DFT results

compound; space group; case; experiment; theory; remark; result
orthorhombic B6NP5; Pmm2, No. 25; -; -; r2SCAN; -; formation energy -0.42 eV per atom
tetragonal Pt2CoCr; P4/mmm, No. 123; -; -; PBEsol+DMFT; -; "largest lasting moment of a d shell in the paramagnet 2.786 μB; largest instantaneous moment of a d shell 3.259 μB"
tetragonal BiSnAg; P4/nmm, No. 129; -; -; HSE12+SOC; -; calculated band gap 0.00 eV
hcp tantalum metal; -; -; Ta (phase not stated): band gap 0 eV (a metal, no gap); WC; -; calculated band gap 0.00 eV
W3GaC2; P63/mmc; -; -; LDA; -; density of states within about 0.4 eV of the Fermi level 0.609 states/eV per atom
delta′-NbN; P63/mmc; +1.5% uniaxial strain along [11-20]; unstrained NbN (P63/mmc): volume 10.55 Å³/atom (diffraction); PET-OMat-S (machine-learned potential); -; volume 11.0 Å³ per atom
BaCoNi3O8; R-3m; -; -; PBEsol; -; "density 4.947 g/cm³; mean distance to the nearest neighbour 1.934 Å; lattice constant a 5.620 Å; lattice constant c 18.42 Å; mean distance from the Ba site to its 6 nearest neighbours 2.667 Å"
tetragonal Mo2CaO4; I4_1/amd, No. 141; -; -; SCAN+rVV10; -; net magnetic moment 0.00 μB per atom
rhombohedral SnVO2; R-3m, No. 166; -; -; PBEsol; -; net magnetic moment 0.46 μB per atom
orthorhombic Al3Cu2Pt3Rh; Pmm2, No. 25; -; -; PBEsol; -; calculated band gap 0.00 eV
tetragonal Al2ZnSiN4; I-42m, No. 121; on the lattice of ZnAl2GeN4; -; PET-MAD-S 1.6 (machine-learned potential); -; "elastic constant C44 174.7 GPa; Poisson's ratio (Hill average) 0.200; longitudinal speed of sound in a polycrystal 9.241 km/s; transverse speed of sound in a polycrystal 5.657 km/s; elastic Debye temperature 839.6 K"
TiPt3Al5; Imm2; -; -; SevenNet-l3i5 (machine-learned potential); -; formation energy -0.89 eV per atom
monoclinic In2Ru8Sc5Hf; P2/m, No. 10; -; -; r2SCAN+SOC; doubtful: it includes the strain energy of another functional's geometry; formation energy -0.52 eV per atom
tetragonal Ru2MoAl3; P4/mmm, No. 123; -; -; r2SCAN+rVV10; -; volume 13.8 Å³ per atom
trigonal Y2Ti6N; P-3m1, No. 164; at 4.5 GPa; -; HSE06; -; volume 17.9 Å³ per atom
monoclinic Sn2PdCu3Ag2; Pm, No. 6; -; -; r2SCAN; -; volume 16.1 Å³ per atom
cubic Ca3SrPo4; Pm-3m, No. 221; -; -; vdW-DF-C09; -; formation energy -1.52 eV per atom
BaHOBr; P63mc; on the lattice of SrHOBr; -; MACE-MPA-0 (machine-learned potential); -; bulk modulus 52 GPa
infinite-layer NiLaO2; -; +0.8% uniaxial strain along [001]; -; LDA; -; "density of states within about 0.2 eV of the Fermi level 0.326 states/eV per atom; mean Fermi velocity 4.692 10⁵ m/s; spin polarisation near the Fermi level -8.63 %; largest spin moment on one atom 0.108 μB"
Nb3Mo7; C2/m; -; Nb0.3Mo0.7 (alloy, bcc, Im-3m): Debye temperature 442 K (calorimetric); PET-MAD-S 1.6 (machine-learned potential); -; "shear modulus (Hill average) 73.90 GPa; Young's modulus (Hill average) 191.9 GPa; Poisson's ratio (Hill average) 0.298; longitudinal speed of sound in a polycrystal 5.160 km/s; transverse speed of sound in a polycrystal 2.766 km/s; elastic Debye temperature 362.4 K"
Be2Si2SbAs3; C2; -; -; r2SCAN; -; "onset of strong absorption (10 per μm) 2.537 eV; reflectance at 589 nm 34.82 %; refractive index at 589 nm 3.878; extinction coefficient at 589 nm 0.070; refractive index at 193 nm 1.464; extinction coefficient at 193 nm 2.778"
trigonal Ru3Ir3W2; P-3m1, No. 164; on the lattice of Nb2Ir3Ru3; -; SCAN; -; calculated band gap 0.00 eV
rhombohedral CoLa2PbSrTe2O12; R3, No. 146; -; -; HSE06; -; formation energy -2.07 eV per atom
tetragonal MgGe5O6; P4mm, No. 99; at 3 GPa; -; r2SCAN+rVV10; -; "lattice constant a 3.591 Å; lattice constant c 12.31 Å; density 5.058 g/cm³; mean distance to the nearest neighbour 2.010 Å; mean distance from the Ge site to its 4 nearest neighbours 2.056 Å"